Q: What does r2SCAN give for Hf3CoRhCuAl3 (space group No. 174)?
A: The volume per atom is 16.1 A^3/atom.

Task: estimate the r2SCAN+rVV10 result for SrMnBi2 (space group No. 139).
Answer: volume per atom 29.9 A^3/atom
Experiment gives it a volume of 30.32 Å³/atom (diffraction).

Task: estimate the r2SCAN result for ordered Hf0.75Zr0.25Ru (space group No. 47).
Answer: volume per atom 17.0 A^3/atom

Task: estimate the r2SCAN result for KBi2SbO6 (space group No. 146).
Answer: volume per atom 15.8 A^3/atom

Q: What does r2SCAN+U give for CsPuNbO6 (space group Imma)?
A: The volume per atom is 17.1 A^3/atom.

Task: estimate the r2SCAN+rVV10 result for In2Sn3Bi2 (space group No. 58).
Answer: volume per atom 28.6 A^3/atom

Q: What does r2SCAN+rVV10 give for C10H16N4O8P2 (space group P-1)?
A: The volume per atom is 8.9 A^3/atom.

Q: What does r2SCAN give for In7Sn3Bi2 (space group No. 10)?
A: The volume per atom is 28.2 A^3/atom.

Task: estimate the r2SCAN+rVV10 result for MgS (space group No. 176).
Answer: volume per atom 27.1 A^3/atom
When MgS (Fm-3m) is measured, the volume is 17.61 Å³/atom (diffraction).

Q: What does r2SCAN give for Ru2TaSn (space group I4/mmm)?
A: The volume per atom is 16.1 A^3/atom.

Task: estimate the r2SCAN result for CaY2Ag3 (space group P-3m1).
Answer: volume per atom 24.1 A^3/atom

Q: What does r2SCAN+rVV10 give for Ba3Sn2Bi3 (space group No. 12)?
A: The volume per atom is 37.5 A^3/atom.

Q: What does r2SCAN give for Sr2YBiO6 (space group C2/m)?
A: The volume per atom is 14.9 A^3/atom.

Task: estimate the r2SCAN result for NaLiHfO3 (space group C2/c).
Answer: volume per atom 11.2 A^3/atom

Task: estimate the r2SCAN result for MgPdZn2 (space group Pmmn).
Answer: volume per atom 14.9 A^3/atom

Q: What does r2SCAN+rVV10 give for C36H44 (space group No. 2)?
A: The volume per atom is 8.0 A^3/atom.
Experiment gives C36H44 (P-1) a volume of 8.29 Å³/atom (100 K, diffraction).

Q: What does r2SCAN+U+rVV10 give for Cs3NaTi2Cl9 (space group No. 12)?
A: The volume per atom is 27.1 A^3/atom.

Q: What does r2SCAN+rVV10 give for HgAuF5 (space group No. 2)?
A: The volume per atom is 13.5 A^3/atom.

Q: What does r2SCAN give for Sc4SnGeC2 (space group No. 187)?
A: The volume per atom is 17.4 A^3/atom.

Task: estimate the r2SCAN result for Y2Au (space group No. 36).
Answer: volume per atom 27.6 A^3/atom
Experiment gives Y2Au (Pnma) a volume of 26.05 Å³/atom (293 K, diffraction).

Q: What does r2SCAN give for UTiO5 (space group No. 15)?
A: The volume per atom is 13.0 A^3/atom.

Task: estimate the r2SCAN result for VPd15Zn4 (space group P4/mmm).
Answer: volume per atom 14.5 A^3/atom

Task: estimate the r2SCAN+rVV10 result for RbAgVTe3 (space group No. 11).
Answer: volume per atom 29.6 A^3/atom

Q: What does r2SCAN give for Fe2SbTe3 (space group No. 6)?
A: The volume per atom is 21.4 A^3/atom.

Q: What does r2SCAN give for YbLuRh4 (space group F-43m)?
A: The volume per atom is 17.1 A^3/atom.

Q: What does r2SCAN give for CaCuSb (space group P63/mmc)?
A: The volume per atom is 23.4 A^3/atom.
In experiments on it, the volume is 23.29 Å³/atom (diffraction).

Task: estimate the r2SCAN result for CaLaCuGe (space group F-43m).
Answer: volume per atom 24.2 A^3/atom

Q: What does r2SCAN give for SrAuAl (space group No. 194)?
A: The volume per atom is 26.1 A^3/atom.

Q: What does r2SCAN give for CrRh6Ga5 (space group No. 65)?
A: The volume per atom is 13.6 A^3/atom.

Q: What does r2SCAN+rVV10 give for CsRbLiI3 (space group Cmcm)?
A: The volume per atom is 41.6 A^3/atom.

Task: estimate the r2SCAN+rVV10 result for CsPb(BF4)Br2 (space group No. 115).
Answer: volume per atom 23.4 A^3/atom

Task: estimate the r2SCAN result for CuIn4 (space group No. 123).
Answer: volume per atom 23.9 A^3/atom